First-principles data

1. cubic LiCaPb2 [#216]: RPBE volume 30.4 Å³ per atom
2. Ga2AlSb3 [I-4m2], -2% biaxial strain in the (001) plane: DFT (PBEsol) volume 28.2 Å³ per atom
3. orthorhombic ordered W0.5Mo0.5N [#51], +1% uniaxial strain along [010]: SevenNet-l3i5 (machine-learned potential) volume 10.3 Å³ per atom
4. rhombohedral HfZr2Ti2N5 [#160], +0.75% biaxial strain in the (0001) plane: DFT (PBEsol) volume 10.8 Å³ per atom
5. Cs2SnI6 [Fm-3m]: r²SCAN+SOC volume 46.2 Å³ per atom [lab value: volume = 43.67 Å³/atom (293 K, diffraction)]
6. hexagonal HoSmCr8Si2 [#191]: DFT (PBE) volume 15.0 Å³ per atom
7. tetragonal CeLaCo2Si2 [#99]: PET-OMat-S (machine-learned potential) volume 19.4 Å³ per atom
8. tetragonal HfSnO4 [#115]: SevenNet-l3i5 (machine-learned potential) volume 11.7 Å³ per atom
9. orthorhombic MnFe2PtNi8 [#47]: DFT-LDA volume 10.8 Å³ per atom
10. Hf5NbCN5 [P3m1], at 16 GPa: DFT (PBE) volume 11.1 Å³ per atom
11. B2 ScAg [#221]: DFT (PBEsol) volume 19.3 Å³ per atom [lab value: volume = 19.86 Å³/atom (diffraction)]
12. ScAu2 [I4/mmm]: SevenNet-l3i5 (machine-learned potential) volume 18.8 Å³ per atom